First-principles data

Hf$_{2}$SiS$_{6}$ (P$\bar{3}$1m)
functional: r²SCAN+D4
volume per atom: 21.8 Å3/atom

CaZrSe$_{2}$ (P6$_{3}$/mmc)
functional: HSE06 hybrid DFT
volume per atom: 22.4 Å3/atom

LiAgIn2S4 (Pc)
functional: r²SCAN+rVV10
volume per atom: 23.4 Å3/atom

CrBe$_{3}$ (P6$_{3}$/mmc)
functional: r2SCAN meta-GGA
volume per atom: 9.1 Å3/atom

FeIClF (P42mc)
functional: r²SCAN+rVV10
volume per atom: 22.9 Å3/atom

CsNaSn2Se5 (Cc)
functional: DFT (PBEsol)
volume per atom: 30.7 Å3/atom

hexagonal perovskite barium nickelate
functional: r²SCAN+rVV10
volume per atom: 13.0 Å3/atom
lab value: volume 13.20 Å³/atom (diffraction)

LiLaGe (P6$_{3}$/mmc)
functional: r2SCAN meta-GGA
volume per atom: 23.6 Å3/atom

KTcO(PO4) (C2/c)
functional: r2SCAN meta-GGA
volume per atom: 12.5 Å3/atom

LaSeCl (P63/mmc)
functional: HSEsol
volume per atom: 24.2 Å3/atom

KNaZnTe$_{2}$ (C2/m)
functional: DFT (PBE)
volume per atom: 33.4 Å3/atom

B2 nickel beryllide
functional: DFT (PBEsol)
volume per atom: 8.6 Å3/atom

ZrO2 (I4/m)
functional: DFT (PBE)
volume per atom: 16.5 Å3/atom
lab value: ZrO2 (P21/c): volume 11.73 Å³/atom (298 K, diffraction)

Cs$_{2}$AgAlC$_{6}$ (Imm2)
functional: r2SCAN meta-GGA
volume per atom: 26.9 Å3/atom

TiFeSi (P-62m)
functional: DFT (PBE)
volume per atom: 13.1 Å3/atom
lab value: TiFeSi (Ima2): volume 13.23 Å³/atom (diffraction)

RbKO (R-3m)
functional: vdW-DF3-opt2
volume per atom: 25.6 Å3/atom